Computed values

SCAN0 gives p-chloranil (C<sub>6</sub>Cl<sub>4</sub>O<sub>2</sub>) a calculated band gap of 3.4 eV. evGW0@r2SCAN gives Cd<sub>5</sub>MgSTe<sub>5</sub> (space group No. 25) a calculated band gap of 1.9 eV. PBEsol predicts that NiAs-type TiTe (at p = 3 GPa) has a N(E) within ~0.2 eV of E<sub>F</sub> of 0.582 states/eV per atom and a mean Fermi velocity ⟨v<sub>F</sub>⟩ of 2.180 10⁵ m/s. SevenNet-0 (machine-learned potential) gives YPtNi<sub>3</sub>Pd (space group No. 74) a compression modulus of 156 GPa. r2SCAN predicts that GaAl<sub>4</sub>Sb<sub>2</sub>As<sub>3</sub> (space group No. 119) has a hole effective mass m<sub>h</sub>* harmonically averaged over directions of 0.226 m₀, a Voigt–Reuss–Hill shear modulus of 39.78 GPa, a Young's modulus (Voigt–Reuss–Hill average) of 99.58 GPa, an elastic tensor component C<sub>11</sub> of 128.2 GPa and an elastic tensor component C<sub>12</sub> of 25.39 GPa. HSE06 predicts that HfSnMgN (space group No. 63) (remark: doubtful: it includes the strain energy of another functional's geometry) has an enthalpy of formation of -0.1 eV/atom. optB88-vdW gives NbRhCu<sub>2</sub>Ni<sub>2</sub> (space group No. 44) a N(E) within ~0.2 eV of E<sub>F</sub> of 0.696 states/eV per atom. PBEsol gives In<sub>2</sub>GaP<sub>2</sub>As (space group No. 107) a N(E) within ~0.2 eV of E<sub>F</sub> of 0.515 states/eV per atom. LDA predicts that C<sub>6</sub>H<sub>5</sub>ClN<sub>2</sub> (space group No. 2) (remark: doubtful) has a hole effective mass m<sub>h</sub>* harmonically averaged over directions of 4.327 m₀. HSE06 gives Cs<sub>2</sub>InCl<sub>5</sub> (space group No. 123) ([100] axis strained uniaxially by +1%) (remark: doubtful) a hole effective mass m<sub>h</sub>* harmonically averaged over directions of 1.941 m₀. HSE06 predicts that Ti<sub>2</sub>MnIr<sub>2</sub>NiAl<sub>2</sub> (space group No. 115) has a V/N of 13 Å³/atom. PET-OMat-S (machine-learned potential) gives Ni3ZnAl2 (space group P4/mmm) an elastic tensor component C<sub>44</sub> of 111.5 GPa and a ν (Hill average) of 0.344. HSE12s gives Sr<sub>2</sub>Pd<sub>4</sub>ZnPb<sub>3</sub> (space group No. 115) a V/N of 24 Å³/atom. HSEsol predicts that MgNi<sub>5</sub>Sn (space group No. 123) has a calculated band gap of 0.0 eV. MS-B86bl predicts that Sn<sub>5</sub>SiGe<sub>6</sub> (space group No. 156) ((0001) plane strained biaxially by -1%) has a calculated band gap of 0.0 eV. r2SCAN gives Zr<sub>3</sub>Fe<sub>2</sub>Cu (space group No. 123) a lattice parameter a of 3.154 Å, a unit-cell parameter c of 9.798 Å, a theoretical density of 7.650 g/cm3 and an average distance from each atom to its closest neighbor of 2.750 Å. GW (G₀W₀@r2SCAN) predicts that Hg<sub>2</sub>GeS<sub>4</sub> (space group No. 121) has an onset energy of strong light absorption (abs. coeff. 10/μm) of 3.084 eV, a reflectance (589 nm) of 22.38 %, a 589 nm refractive index of 2.795, a 589 nm extinction coefficient of 0.035, a 193 nm refractive index of 2.461 and a 193 nm extinction coefficient of 1.121. MACE-MPA-0 (machine-learned potential) gives As<sub>2</sub>Ir<sub>2</sub>O<sub>7</sub> (space group No. 227) an enthalpy of formation of -0.9 eV/atom. vdW-DF3-opt2 predicts that Nb2N (space group I41/amd) has a calculated band gap of 0.0 eV. As measured, Nb2N (phase not stated) has a band gap of 0 eV (a metal, no gap). WC gives In<sub>4</sub>GaP<sub>4</sub>As (space group No. 119) a hole effective mass m<sub>h</sub>* harmonically averaged over directions of 0.091 m₀. HSE06 predicts that U<sub>2</sub>Co<sub>3</sub>Si (space group No. 194) ((0001) plane strained biaxially by +3.6%) has a magnetic moment per atom of 0.5 μB per atom. WC+SOC gives orthorhombic AlCu2Ga4InLa2 (space group Pmm2, orthorhombic) ((100)-plane biaxial strain: -0.75%) a N(E) within ~0.2 eV of E<sub>F</sub> of 0.290 states/eV per atom. r2SCAN gives Sc<sub>8</sub>SnPb<sub>3</sub>N<sub>2</sub> (space group No. 38) an enthalpy of formation of -1.1 eV/atom. HSE06+BSE gives Pb<sub>3</sub>Cl<sub>4</sub>Br<sub>2</sub> (space group No. 164) a 589 nm refractive index with excitonic contributions included of 2.420. PBEsol predicts that Ti<sub>2</sub>CoPd<sub>2</sub>Si<sub>4</sub> (space group No. 164) has an elastic tensor component C<sub>33</sub> of 226.2 GPa, an elastic tensor component C<sub>44</sub> of 3.09 GPa and a ν (Hill average) of 0.439. HSE12s predicts that Rh<sub>5</sub>Cu<sub>3</sub> (space group No. 65) has a calculated band gap of 0.0 eV. r2SCAN+D3(BJ) gives GaAlSe<sub>3</sub> (space group No. 36) ([001] axis strained uniaxially by +2%) a longest Se bond length in the first coordination shell of 2.752 Å and a mean transverse normal strain of -0.253 %. PBEsol gives CaFeOS (space group Cmc21) a V/N of 17 Å³/atom. Measurements on CaFeOS (P63mc) find a volume of 17.29 Å³/atom (293 K, diffraction). SCAN+rVV10 predicts that Pb3Si4C3 (space group R3m) (remark: doubtful) has a N(E) within ~0.2 eV of E<sub>F</sub> of 0.251 states/eV per atom. HSE06 gives Ru2CoAgAl6 (space group Amm2) an enthalpy of formation of -0.5 eV/atom. r2SCAN predicts that Mo<sub>3</sub>Ni<sub>5</sub> (space group No. 25) has a theoretical density of 9.744 g/cm3, an average distance from each atom to its closest neighbor of 2.516 Å, a lattice parameter a of 3.493 Å, a cell parameter along the b axis of 5.272 Å, a unit-cell parameter c of 5.380 Å and a ⟨d<sub>NN</sub>⟩ (Ni site, 12-fold coordination) of 2.583 Å. PBEsol gives Ag<sub>7</sub>In (space group No. 225) an enthalpy of formation of 0.0 eV/atom.